{"compound": "SnPt₂Se₆", "space_group": "P3̄m1, trigonal", "method": "PBE+D3(BJ)", "lattice constant a [Å]": 3.796, "lattice constant c [Å]": 15.61}
{"compound": "Bi₃SbTe₆", "space_group": "R3m, rhombohedral", "system": "Sn substituting for Bi (SnBi) (site 3 of 3), doped with 16.7% tin", "method": "r2SCAN+D3(BJ)", "lattice constant a [Å]": 4.335, "lattice constant c [Å]": 62.42, "mean distance from the doped site to its 6 nearest neighbours [Å]": 3.095, "change in volume per atom [%]": -1.578}
{"compound": "NiGa2S4", "space_group": "C2/m", "method": "rev-vdW-DF2", "lattice constant a [Å]": 6.271, "lattice constant b [Å]": 3.613, "lattice constant c [Å]": 12.01}
{"compound": "NbReSi₄", "space_group": "C2/m, monoclinic", "method": "GGA-PBE", "lattice constant a [Å]": 8.568, "lattice constant b [Å]": 3.231, "lattice constant c [Å]": 6.509}
{"compound": "thorium oxide sulfide", "space_group": "P4/nmm, tetragonal", "experimental value": "a = 3.963, c = 6.747 Å (tetragonal), density 8.78 g/cm³ (PbFCl type, X-ray density)", "method": "r²SCAN", "lattice constant a [Å]": 3.977, "lattice constant c [Å]": 6.773, "density [g/cm³]": 8.684, "mean distance to the nearest neighbour [Å]": 2.596, "mean distance from S to its 13 nearest neighbours [Å]": 3.169}
{"compound": "Li₂SiMoTe₆", "space_group": "Cm, monoclinic", "system": "Se substituting for Te (SeTe) (site 2 of 5), 1-in-18 replacement", "method": "GGA-PBE", "lattice constant a [Å]": 12.41, "lattice constant b [Å]": 8.372, "lattice constant c [Å]": 7.142, "mean distance from the doped site to its 3 nearest neighbours [Å]": 2.548, "change in volume per atom [%]": -1.076}
{"compound": "PtNi₃", "space_group": "C2/c, monoclinic", "method": "GGA-PBE", "lattice constant a [Å]": 5.158, "lattice constant b [Å]": 10.34, "lattice constant c [Å]": 4.467, "density [g/cm³]": 12.60, "mean distance to the nearest neighbour [Å]": 2.518, "β of the conventional cell [°]": 124.8}
{"compound": "VCr₂O₆", "space_group": "P4₂/mnm, tetragonal", "system": "Bi substituting for vanadium (Bi_V), 1-in-4 replacement", "method": "GGA-PBEsol", "lattice constant a [Å]": 4.492, "lattice constant c [Å]": 8.755, "mean distance from the doped site to its 6 nearest neighbours [Å]": 2.114, "change in volume per atom [%]": 3.875}
{"compound": "CoNiGeSi", "space_group": "P2₁, monoclinic", "method": "GGA-PBE", "lattice constant a [Å]": 4.562, "lattice constant b [Å]": 4.585, "lattice constant c [Å]": 4.581, "density [g/cm³]": 7.569, "mean distance to the nearest neighbour [Å]": 2.352, "β of the conventional cell [°]": 90.94}
{"compound": "TiMoS₂Te₂", "space_group": "P6̄m2, hexagonal", "method": "PBE+D3(BJ)", "lattice constant a [Å]": 3.401, "lattice constant c [Å]": 12.41}
{"compound": "tungsten digermanide", "space_group": "I4/mmm, tetragonal", "system": "Bi substituting for Ge (BiGe), 1-in-18 replacement", "method": "r²SCAN", "lattice constant a [Å]": 3.350, "lattice constant c [Å]": 8.298, "mean distance from the doped site to its 10 nearest neighbours [Å]": 2.824, "change in volume per atom [%]": 2.996}
{"compound": "tantalum tetratelluride", "space_group": "C2/c, monoclinic", "system": "Ti substituting for Ta (TiTa), 1-in-6 replacement", "method": "GGA-PBE", "lattice constant a [Å]": 9.383, "lattice constant b [Å]": 9.391, "lattice constant c [Å]": 6.935, "mean distance from the doped site to its 8 nearest neighbours [Å]": 2.884, "change in volume per atom [%]": 0.072}
{"compound": "WTiO₄", "space_group": "P4̄2₁m, tetragonal", "method": "GGA-PBEsol", "lattice constant a [Å]": 4.763, "lattice constant c [Å]": 5.726}
{"compound": "β-trisilicon tetranitride", "space_group": "P6₃/m, hexagonal", "system": "Sb substituting for Si (SbSi), 1-in-12 replacement", "method": "GGA-PBE", "lattice constant a [Å]": 7.791, "lattice constant c [Å]": 2.986, "mean distance from the doped site to its 4 nearest neighbours [Å]": 2.051, "change in volume per atom [%]": 4.598}
{"compound": "wurtzite gallium monoarsenide", "experimental value": "a = 3.989, c = 6.564 Å (powder); GaAs (cubic, F-43m): density 5307 kg/m³ (single crystal)", "method": "GGA-PBEsol", "lattice constant a [Å]": 3.991, "lattice constant c [Å]": 6.580, "density [g/cm³]": 5.292, "mean distance to the nearest neighbour [Å]": 2.449, "mean distance from As to its 4 nearest neighbours [Å]": 2.452}
{"compound": "In4PAsSb2", "space_group": "Pmm2", "method": "GGA-PBEsol", "lattice constant a [Å]": 4.437, "lattice constant b [Å]": 4.437, "lattice constant c [Å]": 12.43}
{"compound": "Co₃Ni₂Si₁₀", "space_group": "C2/m, monoclinic", "method": "r²SCAN", "lattice constant a [Å]": 12.49, "lattice constant b [Å]": 3.765, "lattice constant c [Å]": 9.230, "density [g/cm³]": 5.052, "mean distance to the nearest neighbour [Å]": 2.288, "β of the conventional cell [°]": 119.5}
{"compound": "cadmium(II) telluride", "space_group": "Imm2, orthorhombic", "system": "biaxially strained by +1% in the (110) plane", "method": "GGA-PBEsol", "lattice constant a [Å]": 4.547, "lattice constant b [Å]": 4.637, "lattice constant c [Å]": 6.558}
{"compound": "PtNiGe", "space_group": "I4̄m2, tetragonal", "method": "GGA-PBE", "lattice constant a [Å]": 3.869, "lattice constant c [Å]": 6.206}
{"compound": "ordered PbSe₀.₇₅Te₀.₂₅", "space_group": "C2/m, monoclinic", "method": "GGA-PBEsol", "lattice constant a [Å]": 14.50, "lattice constant b [Å]": 4.371, "lattice constant c [Å]": 7.562, "density [g/cm³]": 8.395, "mean distance to the nearest neighbour [Å]": 3.072, "β of the conventional cell [°]": 99.95}
{"compound": "MoAg", "space_group": "P2₁/m, monoclinic", "system": "Nb substituting for Mo (NbMo), 1-in-16 replacement", "method": "GGA-PBEsol", "lattice constant a [Å]": 2.695, "lattice constant b [Å]": 4.104, "lattice constant c [Å]": 5.821, "mean distance from the doped site to its 12 nearest neighbours [Å]": 2.855, "change in volume per atom [%]": 0.317}
{"compound": "Al₆P₃As₂Sb", "space_group": "P3m1, trigonal", "system": "Si substituting for As (SiAs) (site 2 of 2), doped with 12.5% silicon", "method": "GGA-PBE", "lattice constant a [Å]": 4.004, "lattice constant c [Å]": 19.98, "mean distance from the doped site to its 4 nearest neighbours [Å]": 2.399, "change in volume per atom [%]": -0.137}
{"compound": "TiSiO4", "space_group": "P21", "system": "N substituting for O (site 3 of 4), 4.17% N", "method": "GGA-PBEsol", "lattice constant a [Å]": 5.603, "lattice constant b [Å]": 9.141, "lattice constant c [Å]": 5.600, "mean distance from the doped site to its 2 nearest neighbours [Å]": 1.787, "change in volume per atom [%]": 0.595}
{"compound": "ordered Na₀.₅Li₀.₅Pt₂", "space_group": "F4̄3m, cubic", "system": "Mg substituting for Na (MgNa), 1-in-4 replacement", "method": "GGA-PBE", "lattice constant a [Å]": 7.498, "mean distance from the doped site to its 16 nearest neighbours [Å]": 3.135, "change in volume per atom [%]": -0.478}